Mo3P (I-42m): theory against experiment

Band gap
- calculated, LAK: 0.00 eV
- calculated, BLYP: 0.00 eV
- calculated, GGA-PBE: 0.00 eV
- calculated, LDA: 0.00 eV
- calculated, AM05: 0.00 eV
- calculated, TPSS: 0.00 eV
- calculated, r²SCAN: 0.00 eV
- calculated, GGA-PBEsol: 0.00 eV
- calculated, r2SCAN+D3(BJ)-ATM: 0.00 eV
- calculated, HSE: 0.00 eV
- calculated, r2SCAN+rVV10: 0.00 eV
- calculated, SCAN: 0.00 eV
- expt.: 0 eV (a metal, no gap)

Superconducting temperature
- calculated, r2SCAN, by McMillan's formula: 12 K
- calculated, r²SCAN: 11 K
- calculated, r2SCAN, by Allen and Dynes formula: 12 K
- expt.: 5.31 K
- expt.: 5.5 K (by resistivity, magnetisation and heat capacity, on a polycrystal)
- expt.: 5.3 K (body-centred tetragonal)

Volume
- calculated, r2SCAN+rVV10: 14.36 Å³/atom
- calculated, MACE-MPA-0 (machine-learned potential): 14.27 Å³/atom
- calculated, PET-OMat-S (machine-learned potential): 14.61 Å³/atom
- calculated, GGA-PBEsol: 14.22 Å³/atom
- calculated, r²SCAN: 14.45 Å³/atom
- calculated, PET-OMAD-S (machine-learned potential): 14.25 Å³/atom
- calculated, GGA-PBE: 14.62 Å³/atom
- expt.: 14.46 Å³/atom (173 K, diffraction)